DFT results

We ran LDA on Mg₂SSe [P-4m2, no. 115] (+2.4% strain along [001], no Poisson relaxation) and found that its theoretical bandgap is 2.6 eV. When double perovskite LiBa2ReO6 [Fm-3m] is calculated with r2SCAN, the theoretical bandgap is 2.2 eV. When Si4GeC3 [P-43m] (+0.8% biaxial strain in the (001) plane) is calculated with r2SCAN, the theoretical bandgap is 0.0 eV. We ran HSE06 on MgZn₂Se₃ [I-4m2, no. 119] (under biaxial strain of -3% in the (001) plane) and found that its theoretical bandgap is 2.8 eV. When Nb₂PtPd₃ [Pmm2, no. 25] is calculated with HSE12s, the theoretical bandgap is 0.0 eV. Experimentally, BaNb2O6 (C2221) has a band gap of 3.84 eV (powder, diffuse reflectance). When BaNb₂O₆ [C2/m, no. 12] is calculated with GW (G0W0@r2SCAN), the theoretical bandgap is 5.5 eV. We ran HISS on In₆P₃AsSb₂ [P3m1, no. 156] (ε_[1-100] = -1%, uniaxial) and found that its theoretical bandgap is 0.3 eV. When ScGe₂TaO₆ [Amm2, no. 38] is calculated with LDA, the theoretical bandgap is 2.8 eV. We ran r2SCAN+rVV10 on MnPd₂O₆ [P-31m, no. 162] and found that its theoretical bandgap is 1.2 eV. When N2O [Pnma] is calculated with evGW0@PBEsol, the theoretical bandgap is 11.3 eV. In the lab, GaP (P63mc) shows a band gap of 2.19 eV (nanostructure, film, 10 K, photoluminescence excitation). We ran HSE06 on wurtzite GaP (ε_[11-20] = +1.6%, uniaxial) and found that its theoretical bandgap is 2.0 eV. When Li3TaSe4 [P-43m] (on the lattice of Li3TaS4) is calculated with rSCAN, the theoretical bandgap is 2.8 eV. When Rb₂AuBr [R-3m, no. 166] (in the Rb₂AuCl lattice) is calculated with SG4, the theoretical bandgap is 2.8 eV. When Zr₂N₂Se [P-3m1, no. 164] is calculated with HSE06, the theoretical bandgap is 1.2 eV. Measurements on unstrained CuAlSe2 (chalcopyrite, I-42d) find a band gap of 2.7 eV (298 K). We ran LDA on chalcopyrite CuAlSe2 [I-42d] (+2.25% uniaxial strain along [110]) and found that its theoretical bandgap is 1.0 eV. We ran HSE06 on Tl₄Pt₂S₂TeSe [Cm, no. 8] (in the Cs₄Pt₂S₂TeSe lattice) (remark: doubtful) and found that its theoretical bandgap is 0.7 eV. When Ga5P2As2Sb [Imm2] (on the lattice of Al5P2As2Sb) is calculated with HSE06, the theoretical bandgap is 1.3 eV. When Lu₂SnSe [R-3m, no. 166] (in the La₂SnSe lattice) is calculated with LDA, the theoretical bandgap is 0.0 eV. Experiment gives Mg2GeSe4 (orthorhombic, Pnma) at ambient pressure a band gap of 2.02 eV (single crystal). We ran PBE0 on Mg₂GeSe₄ [Fd-3m, no. 227] (4.5 GPa) and found that its theoretical bandgap is 1.0 eV. When unstrained BaTiO3 (tetragonal perovskite) is measured, the band gap is 3.2 eV (approximate value). When rhombohedral BaTiO3 [R3m] (+1.5% uniaxial strain along [11-20], other dimensions held) is calculated with DD-PBE0, the theoretical bandgap is 3.9 eV. We ran WC on TaTiC2 [Pmmn] and found that its theoretical bandgap is 0.0 eV. When AgAlS2 (chalcopyrite, I-42d) is measured, the band gap is 3.13 eV. When AgAlS₂ [Pna2₁, no. 33] is calculated with mTASK, the theoretical bandgap is 4.1 eV. When GaAl4As2Bi3 [I-4m2] is calculated with PBE0, the theoretical bandgap is 1.2 eV. When YFeB2O6 [R-3] is calculated with LDA+U (remark: not the ground state), the theoretical bandgap is 2.0 eV.